Simulation summary

optPBE-vdW predicts that Sc2Co3Ga (R-3m) (remark: without LO-TO splitting) has a highest optical phonon frequency at Γ of 335 1/cm.
As measured, unstrained ZrGeO4 (I41/a) has a highest zone-centre phonon of 802 cm⁻¹ (powder, Raman spectroscopy). r2SCAN predicts that zirconium germanate (ZrGeO4) (I4_1md) (at the lattice parameters of ZrPbO4) (remark: without LO-TO splitting) has a highest optical phonon frequency at Γ of 634 1/cm.